First-principles data

ZnS (space group P3m1)
functional: GGA-PBEsol
mh* (harmonic average over directions): 0.387 m_e
measured: ZnS (phase not stated): hole mass 0.57 m_e (weighted average)

monoclinic Mg7SeSTe5 (space group Cm, No. 8)
functional: SCAN
mh* (harmonic average over directions): 0.717 m_e

orthorhombic AlB3N4 (space group Imm2, No. 44), at 1 GPa
functional: PBE+D3(BJ)
remark: doubtful
mh* (harmonic average over directions): 1.107 m_e

AgCs2SbBr6 double perovskite (space group Fm-3m, No. 225)
functional: LAK
mh* (harmonic average over directions): 0.393 m_e

trigonal ZnMgO2 (space group P3m1, No. 156), +2% equibiaxial strain in (0001)
functional: GGA-PBEsol
mh* (harmonic average over directions): 0.929 m_e
strain energy per atom: 5.367 meV per atom
mean in-plane stress (negative in compression): 3.482 GPa

GaAlP2 (space group P-4m2), -2.4% biaxial strain in the (100) plane
functional: r2SCAN+D3(BJ)
mh* (harmonic average over directions): 0.304 m_e

tetragonal Al2AsSb (space group P-4m2, No. 115)
functional: GGA-PBE
mh* (harmonic average over directions): 0.179 m_e
G_Hill: 34.52 GPa
modulus of elasticity (Hill average): 86.00 GPa
elastic tensor component C11: 108.6 GPa
elastic tensor component C12: 20.62 GPa

InGa3Se2S2 (space group P3m1), +3.6% biaxial strain in the (10-10) plane, other dimensions held
functional: PBE+D3(BJ)
mh* (harmonic average over directions): 0.320 m_e
strain energy per atom: 11.78 meV per atom
mean in-plane stress (negative in compression): 2.065 GPa

tetragonal Ti3ZrO8 (space group P-4m2, No. 115), -3.6% equibiaxial strain in (110)
functional: GFN1-xTB (tight binding)
mh* (harmonic average over directions): 1.212 m_e
strain energy per atom: 17.46 meV per atom
mean in-plane stress (negative in compression): -7.301 GPa

GaInS2, 2D sheet, lattice parameters set to InGaSe2 values
functional: GGA-PBE
remark: doubtful
mh* (harmonic average over directions): 2.325 m_e

rhombohedral Al2Sc3N5 (space group R-3m, No. 166), +2.4% equibiaxial strain in (0001)
functional: GGA-PBE
mh* (harmonic average over directions): 0.443 m_e
strain energy per atom: 18.02 meV per atom
mean in-plane stress (negative in compression): 11.39 GPa

NaCl-type NaH, under uniaxial strain of -2.4% in the [001] direction
functional: PBE+D3(BJ)
remark: doubtful
mh* (harmonic average over directions): 1.484 m_e

zinc-blende AlAs (space group F-43m), +1.2% uniaxial strain along [001]
functional: SCAN
mh* (harmonic average over directions): 0.275 m_e
strain energy per atom: 0.840 meV per atom
uniaxial normal stress (compression negative): 1.000 GPa

cubic TaKO3 (space group Pm-3m, No. 221)
functional: GGA-PBEsol
remark: doubtful
mh* (harmonic average over directions): 1.450 m_e

monoclinic SnCdO3 (space group C2/m, No. 12), under uniaxial strain of -1.2% in the [010] direction
functional: GGA-PBE
remark: doubtful
mh* (harmonic average over directions): 1.314 m_e

rhombohedral TlGeI3 (space group R3m, No. 160), under uniaxial strain of -0.8% in the [0001] direction
functional: GGA-PBEsol
mh* (harmonic average over directions): 0.068 m_e
strain energy per atom: 0.130 meV per atom
uniaxial normal stress (compression negative): -0.104 GPa

orthorhombic GeS (space group Pnma, No. 62), +2.4% equibiaxial strain in (100)
functional: rev-vdW-DF2
mh* (harmonic average over directions): 0.528 m_e
strain energy per atom: 6.676 meV per atom
mean in-plane stress (negative in compression): 2.110 GPa
measured: unstrained GeS (orthorhombic layered, Pnma): hole mass 1.59 m_e (along b, 77 K, ARPES)

monoclinic GaIn2BN4 (space group Pm, No. 6)
functional: GGA-PBEsol
mh* (harmonic average over directions): 0.261 m_e

hexagonal AlB5As6 (space group P-62m, No. 189)
functional: DFT-LDA
mh* (harmonic average over directions): 0.559 m_e

ScInN2 (space group Pmn21), +2.4% uniaxial strain along [001]
functional: r2SCAN+D3(BJ)
mh* (harmonic average over directions): 1.016 m_e
strain energy per atom: 2.126 meV per atom
uniaxial normal stress (compression negative): 2.012 GPa

orthorhombic Ag2Li3F5 (space group Immm, No. 71), +1.6% equibiaxial strain in (001)
functional: GGA-PBEsol
mh* (harmonic average over directions): 2.361 m_e
strain energy per atom: 1.692 meV per atom
mean in-plane stress (negative in compression): 1.567 GPa

rhombohedral VTaLi2O6 (space group R-3, No. 148)
functional: PBE+U
mh* (harmonic average over directions): 1.874 m_e

monoclinic ZrSiN2O (space group P21, No. 4)
functional: r²SCAN
mh* (harmonic average over directions): 2.673 m_e
G_Hill: 40.72 GPa
modulus of elasticity (Hill average): 103.6 GPa
ν_VRH: 0.272
vL (polycrystal): 6.131 km s⁻¹

orthorhombic ScGe2TaO6 (space group Amm2, No. 38)
functional: GGA-PBE
mh* (harmonic average over directions): 0.842 m_e